Simulation summary

USi2 (space group I41/amd) by r2SCAN+SOC -> cell volume per atom 18 Å³ per atom [experiment: volume = 18.14 Å³/atom (diffraction)]
Ba2Ag2Cu2SeS3 (space group Cm) by BEEF-vdW -> cell volume per atom 24 Å³ per atom
tetragonal Zr2NbSb (space group P4/mmm, no. 123) by DFT-r2SCAN -> cell volume per atom 21 Å³ per atom
Hf3AuGa3 (space group C2/m) by DFT-PBEsol -> cell volume per atom 18 Å³ per atom